First-principles data

PET-OMat-S (machine-learned potential) predicts that Hf3GeO8 (space group P-4m2) has a volume of 11.1 Å³ per atom.
r2SCAN meta-GGA gives zirconium ruthenium silicide (ZrRuSi) (space group P-62m) (under biaxial strain of +3% in the (11-20) plane) a volume of 16.5 Å³ per atom. In experiments on unstrained ZrRuSi (P-62m), the volume is 15.78 Å³/atom (diffraction).
DFT (PBE) gives titanium niobium vanadium oxide (Ti2NbVO8) (space group Cmm2) (+1.2% strain applied along the [010] axis) a volume of 11.0 Å³ per atom.
DFT (PBE) gives Mg3SSeTe (space group P3m1) a volume of 27.8 Å³ per atom.